Simulation summary

compound & space group & case & theory & remark & result & experiment \\
\hline
Tl$_2$LiMnH$_6$ & P-3m1 & - & HSE06 & - & net moment 0.2 μB per atom & - \\
Pd$_3$Ta$_2$S$_8$ & P-3m1 & - & HSE06+D3(BJ) & doubtful & hole mass (harmonic mean over directions) 1.723 m_e & - \\
Pb$_4$O$_2$TeSe & Amm2 & - & MACE-MPA-0 (machine-learned potential) & without LO-TO splitting & top optical phonon 342 cm⁻¹ & - \\
BeSe2 & Pnnm & at 6 GPa & SCAN & - & volume 17 Å³ per atom & - \\
Pb$_2$RuTaO$_6$ & P4/mmm & - & HSE12s & - & net moment 0.1 μB per atom & - \\
ordered Ba$_{1.5}$Sr$_{0.5}$MgSi$_2$O$_7$ & Cm & +3% uniaxial strain parallel to [010] & HSE06 & - & longest distance from Ba to its first shell of neighbours 2.967 Å; mean transverse strain -0.806 % & - \\
L10 FePt & P4/mmm & +4.5% shear strain between [110] and [001] & PBEsol & - & net moment 1.6 μB per atom & unstrained FePt (P4/mmm): net moment 1.7 μB/atom \\
antifluorite rubidium monoxide & - & external pressure of 2 GPa & PBEsol & - & volume 23 Å³ per atom & Rb2O (Fm-3m) at ambient pressure: volume 25.52 Å³/atom (diffraction) \\
indium(III) sulfide (In$_2$S$_3$) & Cm & - & HSE06 & - & calculated smallest direct gap 1.925 eV & In2S3 (β, I41/amd): smallest direct gap 2.03 eV (300 K, optical) \\
CoPt$_5$ & P4/mmm & - & PBEsol & - & density of states within about 0.2 eV of the Fermi level 1.463 states/eV per atom; spin polarisation near the Fermi level -7.81 %; largest spin moment on one atom 1.922 μB; orbital moment of the most magnetic element 0.060 μB & - \\
calcium hydride (CaH$_2$) & Fm-3m & ε$_{biax}$ = +0.5% in the (001) plane & BLYP+D3 & - & volume 13 Å³ per atom & unstrained CaH2 (Pnma): volume 12.23 Å³/atom (293 K, diffraction) \\
C26H8Br2F14N2O4 & P-1 & at 1 GPa & HSE06+D3 & doubtful & mean electron mass 2.11 electron masses & - \\
palladium monosilicide (PdSi) & Pm-3m & - & HISS & - & density of states within about 0.2 eV of the Fermi level 0.260 states/eV per atom; mean Fermi velocity 11.13 10⁵ m/s; energy relative to the Pnma structure 321.4 meV/atom & - \\
lithium tantalate (LiTaO$_3$) & R-3c & - & HSE12s & - & calculated band gap 5.0 eV & LiTaO3 (R3c): band gap 4.7 eV \\
Sr$_2$Rh$_2$Ru & Immm & - & r2SCAN & doubtful: it includes the strain energy of another functional's geometry & energy of formation -0.1 eV per atom & - \\
NaHgSe & C2/m & - & PBEsol & - & volume 27 Å³ per atom & - \\
Ti$_4$Co$_3$IrSb$_4$ & P-43m & - & RS-DDH & - & calculated smallest direct gap 0.984 eV; median energy of the optical transitions 3.205 eV & - \\
BaFeSeO₆ & C2 & parallel spins & optPBE-vdW & - & net moment 0.2 μB per atom & - \\
Cu3BrI2 & Imm2 & - & PBEsol & doubtful & mean electronic relative permittivity 6.669; long-wavelength refractive index (mean over directions) 2.583 & - \\
Co$_3$Cu$_7$ & Cm & in the Rh$_3$Cu$_7$ lattice & HSE06 & - & calculated band gap 0.0 eV & - \\
Fe$_3$Si$_2$ & R-3m & ε$_{biax}$ = -1.5% in the (0001) plane & PBEsol & - & strain normal to the (0001) plane 0.954 % & - \\
Ga$_3$PBiSb & P3m1 & - & PBEsol & - & energy of formation -0.1 eV per atom & - \\
YPd$_5$Al$_4$ & P4/mmm & +0.75% uniaxial strain parallel to [100] & MACE-MPA-0 (machine-learned potential) & - & energy relative to the unstrained cell 0.162 meV/atom; uniaxial stress, positive in tension 0.439 GPa & - \\
Mn$_2$AgAl$_3$ & P4/mmm & -4.5% uniaxial strain parallel to [001] & PBEsol & - & mean transverse strain 1.645 % & - \\